PbMoF6 (space group R-3) by LDA+SOC -> net magnetic moment 0.2 μB/atom
VB2 (space group R-3m), +1.6% uniaxial strain along [0001], other dimensions held by WC -> theoretical band gap 0.0 eV; vs observed: unstrained VB2 (P6/mmm): band gap = 0 eV (a metal, no gap)